Computed values

| crystal | space group | system | functional | remark | calculated E_gap [eV] | measured |
|---|---|---|---|---|---|---|
| Mo3CrC4 | Imm2 | - | PBEsol | - | 0.00 | - |
| SnPb2S2Te | No. 164 | (11-20) facet, 4.3 Å thick film | HSEsol | - | 1.98 | - |
| HgCd2SeTe2 | No. 36 | (010) facet, 11.7 Å thick film | PBEsol | - | 0.93 | - |
| CuFe3Sb4Te4 | No. 6 | - | HISS | not the ground state; doubtful | 0.32 | - |
| double perovskite PtZnLa2O6 | - | - | HSE06 | - | 3.34 | - |
| In5P4As | No. 82 | - | r2SCAN | - | 0.84 | - |
| AlZr2Si2 | No. 15 | (010) facet, 7.8 Å thick film | HSE06 | - | 0.00 | - |
| Cu2SiS3 | No. 43 | (010) facet, 11.0 Å thick film | HSE06 | - | 2.09 | bulk Cu2SiS3 (Cc): band gap 2.56 eV (powder) |